At the HSE06+D3 level, COS (carbonyl sulfide) [#160] (at 4.5 GPa) (remark: without LO-TO splitting) shows a highest zone-center phonon of 2092 cm-1. Experiment gives COS (R3m) a highest zone-centre phonon of 2004 cm⁻¹ (film, 65 K, infrared transmission at normal incidence).

According to PBEsol, AlAsGaP [#25] (-3% biaxial strain in the (001) plane, other dimensions held) (remark: without LO-TO splitting) has a highest zone-center phonon of 456 cm-1.